{"formula": "magnesium carbonate", "sg": "P321", "xc": "PBEsol", "remark": "without LO-TO splitting", "highest optical phonon frequency at Γ [cm-1]": 1457, "measured": "MgCO3 (R-3c): highest zone-centre phonon = 1446 cm⁻¹ (single crystal, Raman)"}